Computed values

| compound | symmetry | case | method | remark | result | observed |
|---|---|---|---|---|---|---|
| tetragonal K$_3$Mg$_2$F$_7$ | I4/mmm | - | DFT-r2SCAN | doubtful: two programs disagree under PBEsol | length of lattice vector c 21.04 Å | - |
| UIr2Si2 | I4/mmm | - | DFT-PBEsol | - | lattice constant a 3.991 Å; length of lattice vector c 9.997 Å; ρ$_{calc}$ 14.16 g/cc; average nearest-neighbour interatomic distance 2.501 Å | - |
| orthorhombic LaYO$_3$ | Imma | +1% biaxial strain in the (100) plane | DFT-r2SCAN | - | atomic volume 15.6 Å³/atom | - |
| cubic NaAc$_2$FeSe$_6$ | Fm$\bar{3}$m | - | optB88-vdW | doubtful: it includes the strain energy of another functional's geometry | formation energy from the elements -1.09 eV per atom | - |
| orthorhombic Y$_4$PtAl$_3$ | Pmm2 | - | MACE-MPA-0 (machine-learned potential) | without LO-TO splitting | highest optical phonon frequency at Γ 278 cm-1 | - |
| hexagonal RbPbBi | P6$_3$mc | - | DFT-HSE06 | - | calculated energy gap 0.46 eV | - |
| TiRu3 | Pm-3m | - | GW (G0W0 from PBEsol) | - | electronic density of states near the Fermi level (within about 0.2 eV) 1.220 states/eV per atom; mean carrier speed at the Fermi energy 4.151 10⁵ m/s | - |
| Mo6SnGa | P4/mmm | - | rMS-RPBEl | - | formation energy from the elements 0.16 eV per atom | - |
| TeO2 | P-421m | - | rev-vdW-DF2 | - | atomic volume 16.8 Å³/atom | TeO2 (P41212): volume = 14.66 Å³/atom (diffraction) |
| tetragonal LaMnSb$_2$ | P4/nmm | - | DFT-PBEsol | - | formation energy from the elements -0.62 eV per atom | - |
| A-La$_2$O$_3$ | - | - | PET-OMAD-S (machine-learned potential) | doubtful: it relaxed to a cell whose proportions differ from the given one's by over 8% | atomic volume 15.8 Å³/atom | La2O3 (Ia-3): volume = 18.62 Å³/atom (diffraction) |
| Co3BSn | Pm-3m | +1.5% shear strain between [001] and [110] | PBEsol+DMFT | - | largest persistent d-electron local moment in the paramagnet 0.222 μ_B; maximum equal-time d-shell moment 1.400 μ_B; QP mass enhancement 1.585 | - |